Calculations on KBa2SbO5 (space group Immm) (keeping the KBa2BiO5 lattice) with DFT (r2SCAN) (remark: without LO-TO splitting) yield a top optical phonon of 585 cm⁻¹.
With DFT (r2SCAN), we obtain for BN (space group F-43m) (+2.4% [001] uniaxial strain) (remark: without LO-TO splitting) a top optical phonon of 1028 cm⁻¹. Experiment gives unstrained BN (zinc blende, F-43m) a highest zone-centre phonon of 1055 cm⁻¹ (UV Raman).
Calculations on Ag2MnPbTe4 (space group I-42m) (keeping the Ag2HgPbTe4 lattice) with DFT (r2SCAN) (remark: without LO-TO splitting) yield a top optical phonon of 188 cm⁻¹.
With DFT-PBEsol, we obtain for Cu6BSn2 (space group Fm-3m) (remark: without LO-TO splitting) a top optical phonon of 519 cm⁻¹.